Within WC, the (100) surface of In5P3As2 (I-4m2) (4.3 Å film) (remark: doubtful: it includes the strain energy of another functional's geometry) is found to have a surface energy of 0.53 J/m2.
Measurements on SnSSe (alloy, P-3m1) find a band gap of 1.59 eV (nanostructure, diffuse reflectance). An atomically thin sheet of SnSSe (Cm) (2 ML) was studied in DFT-HSE06, where its calculated band gap equals 1.52 eV.
Cd$_{2}$SSe (Cm) was studied in DFT-r2SCAN, where its volume equals 27.2 Å³/atom.
In$_{2}$GaAl$_{3}$As$_{6}$ (C2/m) was studied in vdW-DF, where its density of states within about 0.4 eV of the Fermi level equals 0.341 states/eV per atom.
Within DFT-PBEsol, Ge$_{2}$SiN$_{4}$ (Fd$\bar{3}$m) is found to have a lattice constant a of 8.072 Å.
Within DFT-r2SCAN, the (11-20) surface of HgSiN2 (P3m1) (9.4 Å film) (remark: doubtful: it includes the strain energy of another functional's geometry) is found to have a surface energy of -0.96 J/m2.
Within DFT (LDA), an atomically thin sheet of RhAsI (P3m1) (1-layer slab) is found to have a calculated band gap of 0.00 eV.
An atomically thin sheet of NbMoSe$_{4}$ (Pmma) (2 ML) was studied in rSCAN, where its work function equals 5.74 eV.
Within DFT-r2SCAN, Ta$_{2}$WMo$_{2}$ (010) (Fmmm) (9.1 Å slab) is found to have a density of states within about 0.2 eV of the Fermi level of 0.717 states/eV per atom.
Neutral antisite Fe on the Ag sublattice (Fe$_{Ag}$) in Fe$_{3}$Ag (Pm$\bar{3}$m) (Fe-rich limit, 32-atom supercell) was studied in AM05 (remark: doubtful: it includes the strain energy of another functional's geometry), where its formation energy equals 0.81 eV.
Within rev-vdW-DF2, a sheet of Sc2Ge2S5 (P-3m1) (1 layer) is found to have an electron affinity of 5.19 eV.
ZrGeO$_{4}$ (I4$_{1}$/a) was studied in DFT-PBE (remark: doubtful: it includes the strain energy of another functional's geometry), where its formation energy equals -2.52 eV/atom.
Li$_{2}$TaNbO$_{6}$ (11$\bar{2}$0) (R$\bar{3}$) (5.2 Å slab) was studied in DFT-PBE (remark: doubtful: the cells may differ in a second way, such as a distortion that only some of them made, so their differences needn't come from the stated change), where its surface energy equals 0.68 J/m2.
Bi$_{2}$Sb$_{4}$Se$_{6}$Te$_{3}$ (C2/m) was studied in PET-OMat-S+D3(BJ) (machine-learned potential), where its formation energy equals -0.24 eV/atom.
Within DFT-PBEsol, Ga2AlP2As (Imm2) (remark: without LO-TO splitting) is found to have a highest zone-center phonon frequency of 423 cm-1.
As measured, HfO2 (phase not stated) has a band gap of 5.6 eV (approximate, gate dielectric). The (100) surface of HfO2 (P42/nmc) (7.1 Å film) was studied in HSE06@PBE, where its calculated band gap equals 5.48 eV.
Ti$_{2}$InN$_{3}$ (10$\bar{1}$0) (P$\bar{3}$m1) (5.3 Å slab) was studied in DFT-PBEsol, where its surface energy equals 1.65 J/m2.
Within PBE+D3(BJ), ZrSSe (P3m1) is found to have a volume of 23.1 Å³/atom.
Nb$_{2}$Cr$_{2}$CN (110) (P4mm) (4.3 Å slab) was studied in DFT-PBEsol (remark: doubtful), where its surface energy equals 2.25 J/m2.
AuCu3-type ScIn$_{3}$ (111) (Pm$\bar{3}$m) (5.1 Å slab) was studied in revPBE, where its density of states within about 0.2 eV of the Fermi level equals 0.976 states/eV per atom.
Within HSE06@PBE, Li$_{2}$BiNbO$_{6}$ (11$\bar{2}$0) (R$\bar{3}$) (10.5 Å slab) is found to have a calculated smallest direct gap of 2.381 eV.
Within DFT-PBEsol, TiSi2-type TiGe$_{2}$ (001) (4.4 Å slab) is found to have a density of states within about 0.2 eV of the Fermi level of 0.591 states/eV per atom.
Within DFT-r2SCAN, the (100) surface of GaAl2Sb2As (Imm2) (10.7 Å film) is found to have a surface energy of 0.64 J/m2.
Cd$_{3}$ZnS$_{4}$ (Cm) was studied in DFT-r2SCAN, where its volume equals 23.9 Å³/atom.